PtPd2IrSi4 (Pm) / SevenNet-l3i5 (machine-learned potential) / Hill-averaged shear modulus GH: 37.67 GPa / aggregate Young's modulus Y (VRH): 105.0 GPa / VRH Poisson's ratio: 0.393 / aggregate compressional wave velocity VP: 4.663 km s⁻¹ / S-wave velocity of the polycrystalline material: 1.956 km s⁻¹ / θD^el: 266.9 K
InBSb2 (R3m) / PET-OMat-S (machine-learned potential) / Hill-averaged shear modulus GH: 15.66 GPa / aggregate Young's modulus Y (VRH): 42.16 GPa / c11: 57.85 GPa / c12: 25.19 GPa / c13: 50.98 GPa / c33: 99.28 GPa
Co6ZrSiGe5 (P6mm) / PET-OMat-S (machine-learned potential) / Hill-averaged shear modulus GH: 97.64 GPa / aggregate Young's modulus Y (VRH): 246.6 GPa / c11: 294.9 GPa / c12: 94.08 GPa / c13: 93.90 GPa / c33: 426.0 GPa
Pt2CoNiAl4 (P4/mmm) / PET-OMat-S (machine-learned potential) / Hill-averaged shear modulus GH: 62.13 GPa / aggregate Young's modulus Y (VRH): 166.4 GPa / c11: 238.4 GPa / c12: 110.6 GPa / c13: 161.4 GPa / c33: 214.2 GPa
MgZnO2 (P3m1) / PBE+D3(BJ) / Hill-averaged shear modulus GH: 41.25 GPa / aggregate Young's modulus Y (VRH): 112.0 GPa / relative energy E_rel (reference: I-42d structure): -21.31 meV/atom
Ag2CuSn (Pm) / MACE-MPA-0 (machine-learned potential) / Hill-averaged shear modulus GH: 18.47 GPa / aggregate Young's modulus Y (VRH): 51.12 GPa / VRH Poisson's ratio: 0.384 / aggregate compressional wave velocity VP: 3.258 km s⁻¹ / S-wave velocity of the polycrystalline material: 1.412 km s⁻¹ / θD^el: 181.7 K
zirconium orthogermanate (P2/c) / MACE-MPA-0 (machine-learned potential) / Hill-averaged shear modulus GH: 31.11 GPa / aggregate Young's modulus Y (VRH): 87.57 GPa / VRH Poisson's ratio: 0.407 / aggregate compressional wave velocity VP: 6.353 km s⁻¹ / S-wave velocity of the polycrystalline material: 2.512 km s⁻¹ / θD^el: 362.4 K
zirconium silicon selenide (P4/nmm) / PBEsol (remark: doubtful) / Hill-averaged shear modulus GH: 83.19 GPa / aggregate Young's modulus Y (VRH): 203.2 GPa / c11: 228.1 GPa / c12: 79.48 GPa / c33: 174.0 GPa / VRH Poisson's ratio: 0.221
Mn6IrPtN2 (P4/mmm) / PET-OMat-S (machine-learned potential) / Hill-averaged shear modulus GH: 59.22 GPa / aggregate Young's modulus Y (VRH): 145.6 GPa / c11: 153.6 GPa / c12: 62.18 GPa / c13: 48.01 GPa / c33: 183.1 GPa
molybdenum / SevenNet-l3i5 (machine-learned potential) / Hill-averaged shear modulus GH: 32.82 GPa / aggregate Young's modulus Y (VRH): 94.64 GPa / c11: 376.2 GPa / c12: 219.3 GPa / c44: 16.63 GPa / VRH Poisson's ratio: 0.442 [lab value: shear modulus = 122 GPa (bcc), Young's modulus = 329 GPa (bcc), C11 = 465 GPa (body-centered cubic, quoted earlier experiment), C12 = 172.7 GPa (single crystal), C44 = 110 GPa (bcc, single crystal, 298 K), Poisson's ratio = 0.31 (bcc, 298 K)]
ZnO (P63mc) / rigid-ion Morse (force field) / Hill-averaged shear modulus GH: 38.71 GPa / aggregate Young's modulus Y (VRH): 107.0 GPa / c11: 208.1 GPa / c12: 141.4 GPa / c13: 110.0 GPa / c33: 227.2 GPa [lab value: ZnO (wurtzite, P63mc): shear modulus = 45.55 GPa (single crystal, 293 K, Hill average from single-crystal constants, ultrasonic pulse), Young's modulus = 124 GPa (Voigt average from measured single-crystal stiffnesses)]
RbLiTaNbO6 (R3), in the KLiTaNbO6 lattice / PBEsol / Hill-averaged shear modulus GH: 29.22 GPa / aggregate Young's modulus Y (VRH): 77.51 GPa / c11: 162.2 GPa / c12: 7.57 GPa / c13: 31.28 GPa
Pb3CdTe4 (R-3m) / PET-OMat-S (machine-learned potential) / Hill-averaged shear modulus GH: 10.68 GPa / aggregate Young's modulus Y (VRH): 29.32 GPa / c11: 49.99 GPa / c12: 33.93 GPa / c13: 30.82 GPa / c33: 54.86 GPa
brucite-type H2FeO2 / LDA+U / Hill-averaged shear modulus GH: 39.79 GPa / aggregate Young's modulus Y (VRH): 101.3 GPa / c11: 163.6 GPa / c12: 69.86 GPa / c13: 34.20 GPa / c33: 99.45 GPa
In5BP6 (Cm) / PET-OMat-S (machine-learned potential) / Hill-averaged shear modulus GH: 37.71 GPa / aggregate Young's modulus Y (VRH): 95.16 GPa
Cd5Zn2SSe6 (R3m) / MACE-MPA-0 (machine-learned potential) / Hill-averaged shear modulus GH: 15.21 GPa / aggregate Young's modulus Y (VRH): 40.97 GPa / c11: 68.66 GPa / c12: 33.15 GPa / c13: 29.35 GPa / c33: 80.53 GPa
ScCu2InO4 (P-3m1) / r2SCAN / Hill-averaged shear modulus GH: 44.30 GPa / aggregate Young's modulus Y (VRH): 120.6 GPa / c11: 206.1 GPa / c12: 77.28 GPa / c13: 108.3 GPa
Al4PAs2Sb (P3m1) / PBE / Hill-averaged shear modulus GH: 36.49 GPa / aggregate Young's modulus Y (VRH): 92.00 GPa / c11: 117.1 GPa / c12: 41.74 GPa / c13: 30.63 GPa
Fe3Ni2 (Fmmm) / PET-OMat-S (machine-learned potential) / Hill-averaged shear modulus GH: 60.34 GPa / aggregate Young's modulus Y (VRH): 161.3 GPa / VRH Poisson's ratio: 0.336 / aggregate compressional wave velocity VP: 5.410 km s⁻¹ / S-wave velocity of the polycrystalline material: 2.686 km s⁻¹ / θD^el: 399.8 K [lab value: Fe0.60Ni0.40 (alloy, Fm-3m): shear modulus = 72 GPa (paramagnetic-state modulus)]
cubic perovskite yttrium monoaluminate / SevenNet-0 (machine-learned potential) / Hill-averaged shear modulus GH: 111.8 GPa / aggregate Young's modulus Y (VRH): 282.1 GPa / c11: 349.7 GPa / c12: 120.8 GPa / c44: 110.1 GPa / VRH Poisson's ratio: 0.261
Pd2MnNiO4 (C2/m) / PET-OMat-S (machine-learned potential) / Hill-averaged shear modulus GH: 70.32 GPa / aggregate Young's modulus Y (VRH): 181.7 GPa
Ge2SSe (R-3m) / PBEsol / Hill-averaged shear modulus GH: 51.37 GPa / aggregate Young's modulus Y (VRH): 123.4 GPa / c11: 133.5 GPa / c12: 28.11 GPa / c13: 45.84 GPa / c33: 113.2 GPa
LiBiO2 (R-3m) / SevenNet-l3i5+D3(BJ) (machine-learned potential) (remark: doubtful: the cell is unstable against strain in DFT) / Hill-averaged shear modulus GH: 21.79 GPa / aggregate Young's modulus Y (VRH): 60.06 GPa / c11: 154.1 GPa / c12: 85.48 GPa / c13: 46.90 GPa / c33: 102.8 GPa
Ba2ZrSnO6 (P4/mmm) / rigid-ion Morse (force field) / Hill-averaged shear modulus GH: 99.08 GPa / aggregate Young's modulus Y (VRH): 248.2 GPa / c11: 324.8 GPa / c12: 88.76 GPa / c13: 90.33 GPa / c33: 314.9 GPa
Ga3BAs4 (P-43m) / MACE-MPA-0 (machine-learned potential) / Hill-averaged shear modulus GH: 36.91 GPa / aggregate Young's modulus Y (VRH): 94.58 GPa / c11: 106.2 GPa / c12: 55.01 GPa / c44: 47.21 GPa / VRH Poisson's ratio: 0.281
TlAlPAs (Pmm2) / PBEsol / Hill-averaged shear modulus GH: 31.15 GPa / aggregate Young's modulus Y (VRH): 80.29 GPa / VRH Poisson's ratio: 0.289 / aggregate compressional wave velocity VP: 4.306 km s⁻¹ / S-wave velocity of the polycrystalline material: 2.347 km s⁻¹ / θD^el: 267.4 K
Mn2FeCo (P4/mmm) / SevenNet-0 (machine-learned potential) / Hill-averaged shear modulus GH: 57.83 GPa / aggregate Young's modulus Y (VRH): 143.9 GPa / c11: 102.6 GPa / c12: 79.26 GPa / c13: 94.10 GPa / c33: 133.6 GPa
In3Te4 (Fd-3m) / MACE-MPA-0 (machine-learned potential) / Hill-averaged shear modulus GH: 9.42 GPa / aggregate Young's modulus Y (VRH): 26.18 GPa / c11: 45.95 GPa / c12: 36.11 GPa / c44: 14.53 GPa / VRH Poisson's ratio: 0.389
Ru4SnSi3 (R3) / MACE-MPA-0 (machine-learned potential) / Hill-averaged shear modulus GH: 92.12 GPa / aggregate Young's modulus Y (VRH): 232.7 GPa / c11: 321.5 GPa / c12: 118.3 GPa / c13: 84.89 GPa / c33: 264.9 GPa
BaCd3S4 (Pm-3m) / MACE-MPA-0 (machine-learned potential) / Hill-averaged shear modulus GH: 22.90 GPa / aggregate Young's modulus Y (VRH): 60.16 GPa / c11: 94.06 GPa / c12: 33.75 GPa / c44: 19.02 GPa
wurtzite zinc telluride / revPBE / Hill-averaged shear modulus GH: 21.13 GPa / aggregate Young's modulus Y (VRH): 54.01 GPa / c11: 70.81 GPa / c12: 29.02 GPa / c13: 20.52 GPa [lab value: ZnTe (F-43m): shear modulus = 23.4 GPa, Young's modulus = 61.1 GPa]
MgZnZr2O6 (R3) / MACE-MPA-0 (machine-learned potential) / Hill-averaged shear modulus GH: 66.70 GPa / aggregate Young's modulus Y (VRH): 172.5 GPa / c11: 253.4 GPa / c12: 113.7 GPa / c13: 82.69 GPa / c33: 200.2 GPa